Formula; Symmetry; Case; Method; Remark; Result; expt.
RbAlSbH; P3m1, no. 156; -; DFT-HSE06; -; average volume per atom 27.0 Å^3/atom; -
Zr3TiSe2Te6; P2/m; -; r2SCAN+D3(BJ); -; DOS near EF (about ±0.4 eV) 0.296 states/eV per atom; -
InFeB2O6; R-3; +2% uniaxial strain along [11-20]; MACE-MPA-0 (machine-learned potential); "not the ground state; without LO-TO splitting"; ω_max(Γ) 1130 1/cm; -
Ta₃TeS; Cmcm, no. 63; -; vdW-DF3-opt2; -; E_f -0.50 eV per atom; -
Nb₂Ni₂GeSi; P4mm, no. 99; -; r2SCAN-L; -; theoretical band gap Eg 0.00 eV; -
ZrTiBSe; P6̄m2, no. 187; -; WC; -; DOS near EF (about ±0.2 eV) 0.521 states/eV per atom; -
L1₂-ordered Pt₃Ag; -; (001) biaxial strain, ε = +2.4%; DFT-HSE06; -; theoretical band gap Eg 0.00 eV; -
lithium iodide; P3̄m1, no. 164; uniaxial strain ε = +1% along [11̄00]; r2SCAN+D3(BJ); -; average volume per atom 32.0 Å^3/atom; unstrained LiI (Fm-3m): volume 27.00 Å³/atom (diffraction)
AgZnInS3; Cm; -; HISS+SOC; doubtful; orientationally averaged effective hole mass (harmonic average) 1.006 m₀; -
3R-molybdenum diselenide; -; uniaxial strain ε = -3% along [112̄0]; CHGNet 0.3.0+D3(BJ) (machine-learned potential); -; "strain-induced change in total energy 7.257 meV per atom; uniaxial stress (tension positive) -3.488 GPa"; -
Ca₂MgTe₂S; Immm, no. 71; -; DFT (LDA); -; average volume per atom 25.9 Å^3/atom; -
CdZr2N; R-3m; -; DFT-HSE06; -; "DOS near EF (about ±0.2 eV) 0.353 states/eV per atom; Fermi-surface average of vF 5.272 10⁵ m/s"; -
La₂CoSn; R3m, no. 160; (112̄0) biaxial strain, ε = +0.8%; DFT-r2SCAN; -; "DOS near EF (about ±0.2 eV) 0.906 states/eV per atom; Fermi-surface average of vF 2.312 10⁵ m/s; strain-induced change in total energy 0.503 meV per atom; half-trace of the in-plane stress tensor (compression negative) 0.342 GPa"; -
Sr₃Cu₂Mg₂P₄; P3̄m1, no. 164; -; DFT-HSE06; -; E_f -1.00 eV per atom; -
LiGaSTe; Cc, no. 9; -; DFT-r2SCAN; -; bulk modulus B0 37 GPa; -
MoRhP; P6̄2m, no. 189; -; MACE-MPA-0 (machine-learned potential); -; "Voigt–Reuss–Hill shear modulus 98.60 GPa; polycrystalline Young's modulus (Hill) 266.8 GPa; elastic constant C11 431.8 GPa; elastic constant C12 261.6 GPa; elastic constant C13 234.7 GPa; elastic constant C33 400.9 GPa"; -
SrAuSb; P-6m2; -0.8% uniaxial strain along [11-20]; DFT-HSE06; -; average volume per atom 28.3 Å^3/atom; unstrained SrAuSb (P63/mmc): volume 27.40 Å³/atom (diffraction)
Ca₃NP; P6₃/mmc, no. 194; -; OFR2; -; average volume per atom 20.7 Å^3/atom; Ca3NP (Pm-3m): volume 21.16 Å³/atom (diffraction)
In4BAs4Sb; R3m; -; OFR2; -; DOS near EF (about ±0.2 eV) 0.073 states/eV per atom; -
CaMg₂SeS₂; Immm, no. 71; -; DFT (LDA); -; orientationally averaged effective hole mass (harmonic average) 0.450 m₀; -
SrMgPd₂Zn₂; P3̄m1, no. 164; -; DFT-PBEsol; -; lowest optical-branch frequency at the BZ center (negative for an imaginary mode) 58.17 1/cm; -
ZnCdSSe; Pmc2₁, no. 26; -; DFT-PBEsol; doubtful; "average high-frequency dielectric constant 6.796; mean long-wavelength refractive index 2.607"; -
MgTiRhAl; F-43m; -; PET-OMat-S+D3(BJ) (machine-learned potential); -; E_f -0.58 eV per atom; -
iron(II) sulfide; P4/nmm, no. 129; -; LDA (VWN); -; DOS near EF (about ±0.4 eV) 0.669 states/eV per atom; -